Formula & Symmetry & System & experiment & Theory & Result \\
\hline
rock salt niobium carbide & Fm$\bar{3}$m & pressure: 2.5 GPa & NbC (Fm-3m) at ambient pressure: shear modulus 198 GPa (room-temperature experiment of Brown et al. 1966), Young's modulus 580 GPa; NbC (rock salt, Fm-3m) at ambient pressure: C11 620 GPa (single crystal), C12 200 GPa (single crystal) & PBEsol & density of states within about 0.2 eV of the Fermi level 0.358 states/eV per atom; mean Fermi velocity 8.257 10⁵ m/s; shear modulus (Hill average) 217.8 GPa; Young's modulus (Hill average) 536.3 GPa; elastic constant C11 742.8 GPa; elastic constant C12 127.3 GPa \\
TiRh$_3$ & Pm$\bar{3}$m & - & - & LDA & density of states within about 0.2 eV of the Fermi level 0.899 states/eV per atom; mean Fermi velocity 4.159 10⁵ m/s \\
Li$_3$In$_2$ & R$\bar{3}$m & +3% shear, axes [1$\bar{1}$00] and [0001] & - & PBEsol & density of states within about 0.2 eV of the Fermi level 0.209 states/eV per atom; Drude plasma energy (mean over directions) 5.498 eV; resistivity times mean free path, ρλ (mean over directions) 16.33 10⁻¹⁶ Ω m²; energy relative to the unstrained cell 1.028 meV/atom; shear stress 0.593 GPa \\
AuCu3-type YIn$_3$ & - & (001)-plane biaxial strain: -4.5%, cell clamped out of plane & - & PBEsol & density of states within about 0.2 eV of the Fermi level 0.442 states/eV per atom; Drude plasma energy (mean over directions) 6.425 eV; Drude plasma energy (in the basal plane) 6.601 eV; Drude plasma energy (along c) 6.059 eV; resistivity times mean free path, ρλ (mean over directions) 11.26 10⁻¹⁶ Ω m²; resistivity times mean free path, ρλ (in the basal plane) 10.66 10⁻¹⁶ Ω m² \\
perovskite MgCNi$_3$ & - & (001)-plane biaxial strain: -3.6%, cell clamped out of plane & - & PW91 & density of states within about 0.2 eV of the Fermi level 0.830 states/eV per atom; energy relative to the unstrained cell 42.49 meV/atom; mean in-plane stress, positive in tension -18.55 GPa \\
Hf$_2$TiCN$_2$ & P3m1 & - & - & r²SCAN & density of states within about 0.2 eV of the Fermi level 0.290 states/eV per atom; shear modulus (Hill average) 181.2 GPa; Young's modulus (Hill average) 440.1 GPa; elastic constant C11 492.0 GPa; elastic constant C12 130.7 GPa; elastic constant C13 148.2 GPa \\
body-centered cubic potassium & - & - & - & LDA & density of states within about 0.2 eV of the Fermi level 0.717 states/eV per atom; mean Fermi velocity 8.147 10⁵ m/s \\
WC-type niobium nitride & - & - & - & RPBE+SOC & density of states within about 0.2 eV of the Fermi level 0.110 states/eV per atom \\